Simulation summary

| Crystal | Symmetry | System | Method | Remark | Theoretical electronic band gap [eV] | lab value |
|---|---|---|---|---|---|---|
| ordered W$_{0.5}$Mo$_{0.5}$S$_{2}$ | - | two-dimensional structure | DFT (PBE) | - | 1.7 | - |
| HfZrSnS$_{6}$ | P3m1 | +0.75% biaxial strain in the (0001) plane | HSE06@PBE | - | 1.8 | - |
| WMoS3Se | P3m1 | +3% biaxial strain in the (0001) plane, other dimensions held | HSEsol | - | 1.0 | - |
| B$_{6}$N$_{5}$P | Cm | -1.2% biaxial strain in the (001) plane | HSE06@PBE | - | 2.0 | - |
| Zr3Si3N8 | R3 | - | DFT (r2SCAN) | - | 2.9 | - |
| Ba2PbSnO6 | P4/mmm | +0.5% biaxial strain in the (001) plane | DFT (PBE) | - | 0.0 | - |
| PbGa$_{2}$O$_{4}$ | Cc | - | DFT (PBE) | - | 3.4 | - |
| RuNbO4 | Cmmm | +0.8% uniaxial strain along [100] | DFT (PBE) | - | 0.0 | - |
| AgCl | P6$_{3}$mc | - | GW (G0W0 from LDA) | - | 2.6 | AgCl (rock-salt, Fm-3m): band gap 3.3 eV (indirect) |
| SC16 GaAs | - | at 2 GPa | MS2 | - | 0.0 | GaAs (phase not stated) at ambient pressure: band gap 1.42 eV (298 K, direct, intrinsic) |
| In$_{3}$P$_{2}$Sb | I$\bar{4}$m2 | - | PBE+D3(BJ) | - | 0.0 | - |
| matlockite (PbFCl) | P4/nmm | at 6 GPa | GW (G0W0 from PBE) | - | 5.1 | PbFCl (P4/nmm) at ambient pressure: band gap 5.2 eV (single crystal, reflection spectroscopy) |
| Ni$_{7}$AuIn$_{4}$ | P2/m | +4.5% shear strain between [100] and [010] | DFT (r2SCAN) | - | 0.0 | - |
| TaNbP2 | Fmm2 | - | DFT (PBEsol) | - | 0.0 | - |
| W3Mo2Si10 | C2/m | +3% uniaxial strain along [010] | DFT (PBE) | - | 0.0 | - |
| defect chalcopyrite ZnGa2Se4 | I-4 | -1% biaxial strain in the (001) plane | HSE06@PBE | - | 2.4 | unstrained ZnGa2Se4 (defect chalcopyrite, I-4): band gap 2.2 eV (298 K, approximate) |
| SnGe$_{6}$C | P3m1 | +2% uniaxial strain along [0001] | DFT (r2SCAN) | - | 0.0 | - |
| Ni3CdGe4S8 | Pm | - | PW91 | - | 0.0 | - |
| ThSi | P6$_{3}$/mmc | +1.5% uniaxial strain along [0001] | DFT (r2SCAN) | - | 0.0 | - |
| Ge$_{2}$SnSe$_{2}$Te | Imm2 | +4.5% shear strain between [001] and [100] | HSE03 | doubtful: the step to a band edge, which was taken from another method's bands, may not hold here | 0.3 | - |
| Sr$_{2}$ZrSnO$_{6}$ | I4/m | - | DFT (PBEsol) | - | 4.2 | - |
| Ce$_{2}$RuFeSi$_{2}$ | P$\bar{4}$m2 | - | DFT (PBEsol) | - | 0.0 | - |
| In$_{2}$BSbAs$_{2}$ | Imm2 | -0.75% biaxial strain in the (001) plane | RPBE | - | 0.2 | - |
| wurtzite MgTe | P63mc | +3% biaxial strain in the (10-10) plane, other dimensions held | GW (G0W0 from PBEsol) | - | 3.1 | unstrained MgTe (β, wurtzite, P63mc): band gap 3.49 eV (direct) |